First-principles data

| Compound | Symmetry | Case | Functional | Remark | Result | measured |
|---|---|---|---|---|---|---|
| face-centered cubic gold | - | neutral oxygen in an interstitial position, 27 atoms per supercell | GGA-PBE | doubtful | DOS within ~0.4 eV of E_F 0.247 states/eV per atom | - |
| BaFe2OS2 | Pmmn | - | GGA-PBEsol | - | unit-cell parameter a 3.863 Å; b 9.447 Å; unit-cell parameter c 6.469 Å; density 4.630 g/cm^3; average nearest-neighbor distance ⟨d_NN⟩ 2.149 Å; minimum nearest-neighbour distance 1.886 Å | a = 3.998, b = 9.546, c = 6.453 Å (1.8 K, neutron powder diffraction, on the paper's own axes) |
| ordered PbS0.8Se0.2 | R-3m | - | DFT-LDA | doubtful: the gap is so narrow that the bands may be inverted | electron effective mass m* 0.11 mₑ | - |
| ScAlCTe | R3m | (11-20) slab, 3.8 Å thick | GGA-PBE | - | electron affinity χ 3.70 eV | - |
| alpha-tin | Fd-3m | (110) slab, d_slab = 4.6 Å, hydrogen termination | GGA-PBEsol | - | electron affinity χ 3.53 eV | - |
| Ge2BiSb3Te8 | Pm | neutral Te vacancy (site 6 of 8), 28-atom cell | rev-vdW-DF2 | - | average outward movement of the atoms coordinating the defect site -0.153 Å; maximum host-atom displacement 0.357 Å | - |
| SrCaTi2O6 | I-42m | (100) slab, 5.4 Å thick | GGA-PBEsol | - | electron affinity χ 2.39 eV | - |
| B4N3P | Cm | - | LAK | - | electron effective mass m* 0.38 mₑ | - |
| rock-salt hafnium nitride | - | (001) slab, 20.4 Å thick | GGA-PBEsol | - | DOS within ~0.2 eV of E_F 0.299 states/eV per atom | - |
| Li2TaPO6 | R3 | tungsten-on-phosphorus substitution, 1 of 4 replaced | DFT-LDA | doubtful | M_tot per cell 0.325 μB; largest local magnetic moment (spin contribution) 0.152 μB | - |
| MgZn2Se3 | P3m1 | (11-20) surface, 6.1 Å film | HSE06 hybrid DFT | - | calculated energy band gap 3.20 eV | - |
| Hf2CSi | Imm2 | (100) slab, 6.2 Å thick | r2SCAN meta-GGA | - | average nearest-neighbor distance ⟨d_NN⟩ 2.164 Å; slab thickness between the outermost nuclei 5.096 Å; minimum nearest-neighbour distance 1.911 Å | - |